GGA-PBE gives Au4PbSnP4 (Amm2) (-1.5% biaxial strain in the (001) plane) a lattice parameter a of 11.15 Å, a b-axis lattice constant of 3.234 Å, a lattice constant c of 11.60 Å, a density of 9.827 g/cm3, a nearest-neighbor distance averaged over all atoms of 2.400 Å and a shortest Pb–neighbor distance in the first coordination shell of 2.928 Å.
PBE+U gives Mg16Eu2Pt7 (Cmmm) a lattice parameter a of 12.24 Å, a b-axis lattice constant of 19.55 Å and a lattice constant c of 4.448 Å.
GGA-PBEsol predicts that Sr2HfRuO6 (C2/m) (-0.5% isotropic strain within the (100) plane) has a lattice parameter a of 9.750 Å, a b-axis lattice constant of 5.598 Å, a lattice constant c of 5.644 Å, a density of 7.269 g/cm3, a nearest-neighbor distance averaged over all atoms of 2.090 Å and a shortest O–neighbor distance in the first coordination shell of 1.965 Å.
r²SCAN gives GeTiO4 (P312) (-0.5% isotropic strain within the (0001) plane) a lattice parameter a of 5.546 Å, a lattice constant c of 9.431 Å, a density of 2.439 g/cm3, a nearest-neighbor distance averaged over all atoms of 1.752 Å, a shortest Ge–neighbor distance in the first coordination shell of 1.721 Å and a longest Ge–neighbour distance in the first coordination sphere of 1.740 Å.
Experiment gives MgTa2O6 (P42/mnm) a = 4.719, c = 9.2 Å (trirutile). GGA-PBEsol predicts that MgTa2O6 (magnesium tantalate) (P4_2/mnm) has a lattice parameter a of 4.728 Å, a lattice constant c of 9.181 Å, a density of 7.802 g/cm3, a nearest-neighbor distance averaged over all atoms of 1.991 Å, a shortest Mg–neighbor distance in the first coordination shell of 2.073 Å and a longest Mg–neighbour distance in the first coordination sphere of 2.105 Å.
GGA-PBE gives InGa4As5 (R3m) a lattice parameter a of 4.128 Å, a lattice constant c of 50.65 Å, a density of 5.121 g/cm3, a nearest-neighbor distance averaged over all atoms of 2.503 Å, a shortest Ga–neighbor distance in the first coordination shell of 2.480 Å and a longest Ga–neighbour distance in the first coordination sphere of 2.516 Å.
GGA-PBEsol gives GeSi2O6 (C222) a lattice parameter a of 5.172 Å, a b-axis lattice constant of 9.084 Å, a lattice constant c of 5.695 Å, a density of 2.790 g/cm3, a nearest-neighbor distance averaged over all atoms of 1.640 Å and a shortest Si–neighbor distance in the first coordination shell of 1.623 Å.
GGA-PBEsol gives Al6P5As (P3m1) (+2% isotropic strain within the (0001) plane) a lattice parameter a of 3.971 Å, a lattice constant c of 18.86 Å, a density of 2.525 g/cm3, a nearest-neighbor distance averaged over all atoms of 2.381 Å, a shortest Al–neighbor distance in the first coordination shell of 2.371 Å and a longest Al–neighbour distance in the first coordination sphere of 2.457 Å.
PBE+U gives ScMn2O4 (Imma) a lattice parameter a of 6.001 Å, a b-axis lattice constant of 6.238 Å and a lattice constant c of 9.142 Å.
GGA-PBEsol gives ordered Sn0.5Ge0.25Si0.25O2 (Cmmm) (uniaxial strain ε = -1% along [010]) a lattice parameter a of 6.356 Å, a b-axis lattice constant of 6.426 Å, a lattice constant c of 6.038 Å, a density of 6.277 g/cm3, a nearest-neighbor distance averaged over all atoms of 1.862 Å and a shortest Si–neighbor distance in the first coordination shell of 1.783 Å.
When Nb2P5 (orthorhombic high-pressure phase, quenched, Pnma) is measured, a = 16.727, b = 3.345, c = 7.909 Å (single crystal, 150 K, Pnma setting, single-crystal X-ray diffraction, on the paper's own axes). GGA-PBE gives Nb2P5 (Pnma) (+1% biaxial strain in the (001) plane) a lattice parameter a of 16.99 Å, a b-axis lattice constant of 3.391 Å, a lattice constant c of 7.897 Å, a density of 4.974 g/cm3, a nearest-neighbor distance averaged over all atoms of 2.419 Å and a shortest Nb–neighbor distance in the first coordination shell of 2.526 Å.
In the lab, NaNiO2 (R-3m) shows a = 2.96 Å (CsCl2I type, high-temperature form, stable above 220 C). In the lab, NaNiO2 (monoclinic low-temperature form, C2/m) shows a density of 4.72 g/cm³. GGA-PBEsol gives O3-sodium nickel oxide (R-3m) a lattice parameter a of 2.953 Å, a lattice constant c of 15.47 Å, a density of 4.848 g/cm3 and a nearest-neighbor distance averaged over all atoms of 2.058 Å.
Measurements on YVO4 (I41/amd) at ambient pressure find a density of 4.22 g/cm³ (298 K). GGA-PBE predicts that YVO4 (yttrium orthovanadate) (Cmmm) (pressurized to 7.5 GPa) has a lattice parameter a of 6.703 Å, a b-axis lattice constant of 6.886 Å, a lattice constant c of 3.093 Å, a density of 4.742 g/cm3, a nearest-neighbor distance averaged over all atoms of 1.924 Å and an average of the 6 shortest interatomic distances from the V site of 1.914 Å.
r²SCAN gives Sn6SSe3Te2 (C2/m) (-1.2% isotropic strain within the (001) plane) a lattice parameter a of 18.63 Å, a b-axis lattice constant of 4.266 Å, a lattice constant c of 8.701 Å, a density of 6.091 g/cm3, a nearest-neighbor distance averaged over all atoms of 2.978 Å and a shortest Te–neighbor distance in the first coordination shell of 3.065 Å.
PBE+D3(BJ) predicts that MoReS4 (P-3m1) has a lattice parameter a of 3.138 Å, a lattice constant c of 23.88 Å, a density of 6.693 g/cm3 and a nearest-neighbor distance averaged over all atoms of 2.395 Å.
GGA-PBEsol predicts that CdAl2Se2Te2 (C2) has a lattice parameter a of 8.303 Å, a b-axis lattice constant of 11.15 Å, a lattice constant c of 5.935 Å, a density of 4.814 g/cm3, a nearest-neighbor distance averaged over all atoms of 2.513 Å and a β angle of the conventional unit cell of 133.3 degrees.
GGA-PBE predicts that WTeMo2O12 (I4mm) has a lattice parameter a of 7.606 Å, a lattice constant c of 7.769 Å, a density of 5.137 g/cm3 and a nearest-neighbor distance averaged over all atoms of 1.864 Å.
GGA-PBE predicts that Cd3Sn2Se2Te3 (I4mm) (pressurized to 2 GPa) has a lattice parameter a of 4.263 Å, a lattice constant c of 30.04 Å, a density of 6.785 g/cm3, a nearest-neighbor distance averaged over all atoms of 2.913 Å and a d_avg (Cd site to first-shell neighbours) of 2.964 Å.
GGA-PBEsol predicts that ordered Ba0.5Sr0.5Hf0.5Ti0.5O3 (Pmm2) has a lattice parameter a of 5.672 Å, a b-axis lattice constant of 5.677 Å, a lattice constant c of 4.111 Å, a density of 6.866 g/cm3 and a nearest-neighbor distance averaged over all atoms of 2.105 Å.
GGA-PBEsol gives Fe3Co3Pt2 (Pmmm) a lattice parameter a of 3.613 Å, a b-axis lattice constant of 3.646 Å, a lattice constant c of 7.343 Å, a density of 12.61 g/cm3, a nearest-neighbor distance averaged over all atoms of 2.548 Å and a shortest Pt–neighbor distance in the first coordination shell of 2.563 Å.
r²SCAN predicts that Y3GeN3O2 (Fmm2) has a lattice parameter a of 9.123 Å, a b-axis lattice constant of 11.08 Å, a lattice constant c of 8.966 Å, a density of 6.056 g/cm3, a nearest-neighbor distance averaged over all atoms of 2.053 Å and a shortest Y–neighbor distance in the first coordination shell of 2.225 Å.
GGA-PBEsol gives HfMoN2 (P-3m1) (at 7.5 GPa) a lattice parameter a of 2.899 Å, a lattice constant c of 5.728 Å, a density of 12.05 g/cm3, a nearest-neighbor distance averaged over all atoms of 2.190 Å and an average of the 6 shortest interatomic distances from the Hf site of 2.230 Å.
GGA-PBEsol gives PdNi (R-3m) (-1% isotropic strain within the (0001) plane) a lattice parameter a of 2.629 Å, a lattice constant c of 12.61 Å, a density of 10.89 g/cm3, a nearest-neighbor distance averaged over all atoms of 2.593 Å, a shortest Pd–neighbor distance in the first coordination shell of 2.593 Å and a longest Pd–neighbour distance in the first coordination sphere of 2.629 Å.
GGA-PBEsol gives AgAuTe (Fddd) a lattice parameter a of 10.00 Å, a b-axis lattice constant of 10.93 Å, a lattice constant c of 11.16 Å, a density of 9.411 g/cm3 and a nearest-neighbor distance averaged over all atoms of 2.660 Å.